Simulation summary

CsCuZn2Te3 in P42/mmc was studied in r²SCAN+rVV10, where its volume equals 30 Å³ per atom.
Within PBE+U, TcCrLa2O8 in #2 is found to have a volume of 14 Å³ per atom.
Pt2Li5H12 in #5 was studied in DFT-r2SCAN, where its volume equals 9 Å³ per atom.
Within r²SCAN+rVV10, KSbTeSe in Pm is found to have a volume of 33 Å³ per atom.
Within DFT-r2SCAN, cesium hexafluorobromate in #148 is found to have a volume of 18 Å³ per atom. Experiment gives it a volume of 17.48 Å³/atom (diffraction).
CrSrO2 in #63 was studied in r²SCAN+U, where its volume equals 15 Å³ per atom.
ThMn3Cu4O12 in #204 was studied in DFT-r2SCAN, where its volume equals 10 Å³ per atom.
Within DFT-r2SCAN, MnNiF6 in #148 is found to have a volume of 11 Å³ per atom.
Within r²SCAN+U, FeNiPr2O6 in #14 is found to have a volume of 12 Å³ per atom.
Within DFT-r2SCAN, L21 SnMnNi2 is found to have a volume of 14 Å³ per atom. In the lab, SnMnNi2 (Fm-3m) shows a volume of 13.85 Å³/atom (diffraction).
AcLuS3 in #62 was studied in DFT-r2SCAN, where its volume equals 25 Å³ per atom.
GaTeBr in Pnnm was studied in r²SCAN+D4, where its volume equals 31 Å³ per atom.
AlCa2F7 in #9 was studied in DFT-PBE, where its volume equals 13 Å³ per atom. Experimentally, AlCa2F7 (Pnma) has a volume of 12.84 Å³/atom (diffraction).
Fe2SrO4 in #53 was studied in r²SCAN+U, where its volume equals 14 Å³ per atom. Measurements on Fe2SrO4 (P21/c) find a volume of 14.32 Å³/atom (diffraction).
tsumoite (bismuth monotelluride) was studied in DFT-r2SCAN, where its volume equals 36 Å³ per atom. As measured, it has a volume of 33.89 Å³/atom (diffraction).
Within DFT-r2SCAN, Cu3Ba2O5 in #189 is found to have a volume of 17 Å³ per atom.
Within DFT-r2SCAN, ordered InI0.5Cl0.5 in #38 is found to have a volume of 34 Å³ per atom.
SnKO2F in #123 was studied in DFT-r2SCAN, where its volume equals 14 Å³ per atom.
spinel cadmium ferrite was studied in r²SCAN+U, where its volume equals 12 Å³ per atom.
manganese(II) metaphosphate in #15 was studied in r²SCAN+U, where its volume equals 12 Å³ per atom.
Within DFT-PBE, CaCr2O4 in Fd-3m is found to have a volume of 12 Å³ per atom. In the lab, CaCr2O4 (Pmmn) shows a volume of 11.79 Å³/atom (diffraction).
Ta2ZrUN4 in #164 was studied in DFT-r2SCAN, where its volume equals 12 Å³ per atom.
CdCoH3 in #221 was studied in DFT-r2SCAN, where its volume equals 8 Å³ per atom.
Within DFT-r2SCAN, barium ditelluride in #205 is found to have a volume of 47 Å³ per atom.
Fe4Cu2Cs4O9 in #5 was studied in DFT-r2SCAN, where its volume equals 19 Å³ per atom.
Within DFT-r2SCAN, Eu2SrF6 in #71 is found to have a volume of 16 Å³ per atom.
Within DFT-r2SCAN, PtNiTe2 in #160 is found to have a volume of 22 Å³ per atom.
Within DFT-r2SCAN, CaLiClF2 in #129 is found to have a volume of 16 Å³ per atom.
CdNi4Sm in #216 was studied in DFT-r2SCAN, where its volume equals 14 Å³ per atom.
La2NCl3 in #72 was studied in DFT-PBE, where its volume equals 25 Å³ per atom.
UBN in Cmcm was studied in DFT-PBE, where its volume equals 12 Å³ per atom. In experiments on UBN (Cmcm), the volume is 11.75 Å³/atom (diffraction).
Within r²SCAN+rVV10, InY2NaSe4 in #12 is found to have a volume of 27 Å³ per atom.